Simulation summary

## γ-Ge$_3$N$_4$ (Fd$\bar{3}$m, No. 227)
PET-MAD-S 1.6+D3(BJ) (machine-learned potential) results
isotropic shear modulus μ (Hill approximation): 173.4 GPa
polycrystalline Young's modulus (Hill): 419.6 GPa
stiffness matrix element C11: 390.5 GPa
stiffness matrix element C12: 166.6 GPa
stiffness matrix element C44: 232.4 GPa
Hill-averaged Poisson ratio: 0.210
experiment: shear modulus 188 GPa (laser ultrasonics)

## TaVC2 (P4/mmm)
PET-OMat-S (machine-learned potential) results
bulk modulus B$_0$: 300 GPa

## KHgSb (P63/mmc), -1.5% uniaxial strain along [1-100]
PBE results
average volume per atom: 37 Å^3/atom

## aluminum tantalum niobium oxide (Al$_2$TaNbO$_8$) (Cm, No. 8)
PBE0@PBE results
calculated lowest direct bandgap: 6.656 eV

## 4H-GeC, biaxially strained by -2% in the (0001) plane
GW (G₀W₀@PBE) results
calculated energy gap: 2.7 eV

## intermetallic NaCd (Pmmn, No. 59), +2.4% uniaxial deformation along [100]
r2SCAN results
DOS near E$_F$ (about ±0.2 eV): 0.380 states/eV per atom

## α-GeS
LDA results
average volume per atom: 19 Å^3/atom
experiment: volume 20.48 Å³/atom (diffraction)

## Ta$_2$NbSe$_2$Te$_4$ (Cm, No. 8), -1.5% uniaxial deformation along [001]
PBE+D3(BJ) results
lattice constant a: 14.15 Å
length of lattice vector b: 3.523 Å
length of lattice vector c: 8.852 Å
ρ: 8.895 g/cm³
average nearest-neighbour interatomic distance: 2.641 Å
min. Nb–1NN distance: 2.554 Å

## ordered W$_{0.5}$Mo$_{0.5}$N (P3m1, No. 156), biaxially strained by +0.75% in the (11$\bar{2}$0) plane
PBE results
average volume per atom: 12 Å^3/atom

## chromium molybdenum nitride (CrMoN$_2$) (Pnnm, No. 58)
PBE results
remark: doubtful: the cells may differ in a second way, such as a distortion that only some of them made, so their differences needn't come from the stated change
ρ: 7.956 g/cm³
average nearest-neighbour interatomic distance: 2.086 Å

## ordered InSe$_{0.25}$S$_{0.75}$ (P1, No. 1)
r²SCAN+D3(BJ) results
E$_{form}$: -0.7 eV/atom

## ordered Sn$_{0.5}$Ge$_{0.2}$Si$_{0.3}$ (R3m, No. 160), +1.5% uniaxial deformation along [0001]
GFN1-xTB (tight binding) results
average volume per atom: 28 Å^3/atom